When Cd2InPN4 [#31] is calculated with DFT-PBEsol, the K0 is 152 GPa. We ran DFT-PBEsol on VNbCSn [P-6m2] and found that its K0 is 173 GPa. We ran DFT-PBEsol on LiCa2NTe [#123] and found that its K0 is 59 GPa. When BaNi2As2 [#164] is calculated with DFT-HSE06, the K0 is 76 GPa. When Hf2PbSiO8 [#35] is calculated with MACE-MPA-0 (machine-learned potential), the K0 is 187 GPa. We ran BEEF-vdW on LuCu4In [#216] and found that its K0 is 96 GPa. When scheelite-type barium molybdate is calculated with DFT-PBEsol, the K0 is 64 GPa. In the lab, it shows a bulk modulus of 56 GPa (scheelite, high-pressure synchrotron powder X-ray diffraction). We ran DFT-PBEsol on PdCoSi2 [#4] and found that its K0 is 209 GPa.